First-principles data

- Sr2SiS4 (#4): r2SCANh calculated band gap 3.96 eV; vs measured: Sr2SiS4 (P21/m): optical gap 4.35 eV (roughly, the onset of absorption, at an unstated temperature, by diffuse reflectance, on a powder)
- Hf4Fe7Co (#164): r²SCAN calculated band gap 0.00 eV
- MgZrO3 (#161): r²SCAN calculated band gap 5.31 eV
- Sr3MgAs6O18I2 (#143): HSE06 calculated band gap 3.66 eV
- AlHTe (#14): r2SCAN+rVV10 calculated band gap 2.42 eV
- NbCo (#62): r²SCAN calculated band gap 0.00 eV
- PdScAlTe5 (#156), NM calculation: r2SCAN+rVV10 calculated band gap 0.00 eV
- Fe2AlIrO6 (#58): HSE06 calculated band gap 1.66 eV
- AsTeBr (F-43m): HSE06 calculated band gap 1.55 eV
- Cu3Ga2P4 (R-3m): r2SCAN+rVV10 calculated band gap 0.00 eV
- SbAs (#166): r2SCAN+D4 calculated band gap 0.00 eV; vs measured: SbAs (R3m): band gap 0 eV (metallic, no gap)
- Ni3ScF15 (#193): r²SCAN calculated band gap 1.00 eV
- LiCoRuO4 (#91): r2SCAN+U calculated band gap 0.58 eV
- MgCdZn2O4 (I-42m): HSE06 calculated band gap 2.48 eV
- Al4As2Se3 (#4): r2SCAN+rVV10 calculated band gap 2.48 eV
- CaZrP2 (#166): r²SCAN calculated band gap 0.00 eV
- Cd3Cr9AsS15 (#6): HSE06 calculated band gap 0.43 eV
- V3In2Sn5 (#38), NM calculation: r²SCAN calculated band gap 0.00 eV
- Cs2KScF6 (#225): r²SCAN calculated band gap 7.90 eV
- LiNbMoB6 (P-6m2): HSE06 calculated band gap 0.00 eV
- Cu3Zn2O5 (P-4m2): r²SCAN calculated band gap 0.44 eV
- CrIrO5 (C2): r²SCAN calculated band gap 0.00 eV
- BaTiO (Cmcm): r²SCAN calculated band gap 0.00 eV
- Nb2VS4 (#162): HSE06 calculated band gap 0.32 eV